rev-vdW-DF2 gives a 2D sheet of Pt2SSe3 (#6) (1 layer) (remark: doubtful) an ionization potential of 5.85 eV.
r2SCAN predicts that Zn3S2Se(010) surface (#44) (17.3 Å film) has an ionization potential of 6.02 eV.
HSE06 gives a 2D sheet of TiHf2S6 an ionization potential of 6.63 eV.
LDA gives SrMg2N2(11-20) surface (#164) (7.3 Å film) an ionization potential of 3.64 eV.
PBEsol gives a 2D sheet of α-GeSe (#62) (2 layers) an ionization potential of 4.58 eV. In experiments on GeSe (orthorhombic (GeS-type, Pnma)), the ionisation energy is 5.47 eV (photoemission).
r2SCAN gives InGaAs2(100) surface (#31) (4.1 Å film) an ionization potential of 5.64 eV.
PBE+D3(BJ) predicts that a sheet of InS (P-6m2) (1 layer) has an ionization potential of 6.42 eV.
PBEsol gives Sn2ZnO3(100) surface (#12) (13.3 Å film) an ionization potential of 4.81 eV.